DFT results

Crystal & Space group & System & Functional & Remark & Result & observed \\
\hline
monoclinic PbGe$_2$F$_6$ & C2/m, no. 12 & neutral fluorine vacancy (site 1 of 2), 36-atom cell & r2SCAN & - & average outward displacement of the defect's nearest neighbors 0.308 angstrom; maximum displacement of a host atom from its unrelaxed position 1.267 angstrom & - \\
Mg2CdSe3 & Cc & As substituting for Se (site 3 of 3), 16.7% As & r2SCAN & - & a 7.489 angstrom; per-atom volume change ΔV/V$_0$ 0.476 % & - \\
rhombohedral BeHg$_6$Te$_7$ & R3, no. 146 & zinc on the mercury site (site 1 of 2), 1 in 12 & r2SCAN & - & substitution energy E$_{sub}$ -0.69 eV & - \\
orthorhombic VW$_5$Mo$_6$ & Immm, no. 71 & (001)-oriented surface, 19.9 Å film & r2SCAN & - & electron work function 4.69 eV & - \\
triclinic Ga$_4$Al$_2$PSb$_4$As & P1, no. 1 & - & HSE12s & doubtful: it includes the strain energy of another functional's geometry & Ga$_4$Al$_2$PAs$_5$–Ga$_4$Al$_2$PSb$_5$ mixing energy (R3 endmembers as reference) 3.855 meV per atom & - \\
Y3CuO & Cmcm & neutral Y-on-Cu antisite, 30-atom cell & r2SCAN & - & density of states N(E) averaged over approximately E$_F$ ± 0.4 eV 0.750 states/eV per atom & - \\
tetragonal Ga$_2$Te$_5$ & I4/m, no. 87 & - & DD-r²SCANH & - & calculated bandgap 1.59 eV & Ga2Te5 (I4/m): smallest direct gap = 1.36 eV (film, optical absorption corrected for scattering) \\
tetragonal Li$_2$VGeO$_5$ & P4/nmm, no. 129 & - & r²SCAN+SOC & - & calculated largest spacing between adjacent energy levels near the Fermi level 1.783 eV; calculated HOMO-LUMO energy gap ΔE$_{HL}$ 1.172 eV & - \\
Hf4TaSSe9 & P1 & neutral Se vacancy (site 2 of 9), 30-atom cell, from the pure elements & PET-OMAD-S (machine-learned potential) & doubtful: it includes the strain energy of another functional's geometry & formation energy 2.87 eV & - \\
triclinic Ba$_4$Sn$_2$Bi$_5$ & P$\bar{1}$, no. 2 & neutral oxygen interstitial, 33-atom cell & PBEsol & - & maximum displacement of a host atom from its unrelaxed position 0.506 angstrom & - \\
monoclinic Bi$_2$Sb$_2$S$_3$Te$_3$ & Pm, no. 6 & sheet, 2 layers & PBEsol+D3(BJ) & - & ionization potential 5.21 eV & - \\
tetragonal ScHfIr$_2$ & P4/mmm, no. 123 & (110)-oriented surface, 4.4 Å film & HISS & - & calculated bandgap 0.00 eV & - \\
NaPSe3 & P-1 & neutral Se vacancy (site 2 of 3), 30-atom cell & PBEsol & - & average outward displacement of the defect's nearest neighbors -0.220 angstrom; maximum displacement of a host atom from its unrelaxed position 0.382 angstrom & - \\
chalcopyrite AgAlTe$_2$ & - & - & HSE12 & - & calculated largest spacing between adjacent energy levels near the Fermi level 2.475 eV; calculated HOMO-LUMO energy gap ΔE$_{HL}$ 2.475 eV & band gap = 2.35 eV (chalcopyrite) \\
Sr$_2$Ag & - & (101) film, about 10 Å thick, with Ba for the outermost Sr & PBEsol & - & density of states N(E) averaged over approximately E$_F$ ± 0.2 eV 0.945 states/eV per atom & - \\
tetragonal MnNi$_6$Al & P4/mmm, no. 123 & - & r2SCAN & - & total magnetic moment per atom 0.80 μB/atom & Mn0.5Al0.5Ni3 (alloy, Pm-3m): saturation moment per atom = 0.465 μB (Spontaneous magnetisation extrapolated to 0 K) \\
CsCl-type CoSi & Pm$\bar{3}$m, no. 221 & tungsten on the cobalt site, 12.5% W & LDA & - & density of states N(E) averaged over approximately E$_F$ ± 0.4 eV 0.689 states/eV per atom; net magnetic moment of the simulation cell (spin only) 0.001 Bohr magnetons; largest atomic spin magnetic moment 0.000 Bohr magnetons & - \\
monoclinic Pt$_3$TeS$_2$Se$_3$ & Cm, no. 8 & - & HSE12 & doubtful & calculated bandgap 0.34 eV & - \\
trigonal AgGaP$_2$Se$_6$ & P$\bar{3}$1c, no. 163 & sheet, 1 layer & r²SCAN+D3(BJ) & - & electron affinity (EA) 4.31 eV & - \\
monoclinic ScCu$_4$Ga$_3$O$_8$ & P2/m, no. 10 & - & r²SCAN+D3(BJ)-ATM & - & calculated largest spacing between adjacent energy levels near the Fermi level 1.454 eV; calculated HOMO-LUMO energy gap ΔE$_{HL}$ 1.454 eV & - \\
Mo2S3 & P21/m & - & r2SCAN & - & formation energy -0.83 eV atom⁻¹ & formation enthalpy = -407 kJ/mol \\
orthorhombic In$_5$AlAs$_3$Sb$_3$ & Amm2, no. 38 & neutral indium vacancy (5-fold site), 24-atom cell & PBEsol & - & density of states N(E) averaged over approximately E$_F$ ± 0.4 eV 0.383 states/eV per atom & - \\
rhombohedral Ti$_2$NbTa$_2$C$_5$ & R$\bar{3}$m, no. 166 & neutral titanium vacancy, 40-atom cell, from the pure elements & r²SCAN+SOC & - & formation energy 7.42 eV & - \\
Pd2Ge & P31m & Ag substituting for Ge (site 2 of 2), 1 in 9 & HSE06 & doubtful & substitution energy E$_{sub}$ 1.97 eV & - \\
trigonal InGa$_2$PAs$_2$ & P3m1, no. 156 & carbon on the phosphorus site (site 2 of 2), 1 in 8 & MS-B86bl & doubtful: the moment doesn't fit the electron count, so bands are partly filled on this k-mesh & calculated largest spacing between adjacent energy levels near the Fermi level 0.232 eV; calculated HOMO-LUMO energy gap ΔE$_{HL}$ 0.000 eV & - \\
Ru10SiGe & C2/m & - & r2SCAN & - & Ge–neighbour distance averaged over the 12 closest atoms 2.717 angstrom; Si–neighbour distance averaged over the 12 closest atoms 2.704 angstrom & - \\
Y3RhSi3 & P-1 & neutral Y interstitial, 28-atom cell & HSE03 & - & density of states N(E) averaged over approximately E$_F$ ± 0.4 eV 0.433 states/eV per atom & - \\
cubic CaYIr & F$\bar{4}$3m, no. 216 & (110)-oriented surface, 16.6 Å film & r2SCAN & - & mean nearest-neighbor separation 2.846 angstrom; film thickness (nucleus to nucleus) 14.96 angstrom; shortest nearest-neighbor distance 2.665 angstrom & - \\
tetragonal Ir$_2$CuZn & P4mm, no. 99 & (110)-oriented surface, 7.7 Å film & PBEsol & - & specific surface energy 2.44 J m⁻² & - \\
Ti5CuNi2 & I4/mmm & - & WC & doubtful: the average over energy may be far from the value at the Fermi level itself, and can even change the other way & density of states N(E) averaged over approximately E$_F$ ± 0.4 eV 1.520 states/eV per atom & - \\
tetragonal Co$_3$CuAl$_4$ & P4/mmm, no. 123 & (110)-oriented surface, 8.0 Å film & BEEF-vdW & doubtful: it includes the strain energy of another functional's geometry & specific surface energy 1.98 J m⁻² & - \\
monoclinic Ni$_3$Si$_4$ & C2/m, no. 12 & (001)-oriented surface, 9.0 Å film & MS-PBEl & - & density of states N(E) averaged over approximately E$_F$ ± 0.2 eV 0.255 states/eV per atom & - \\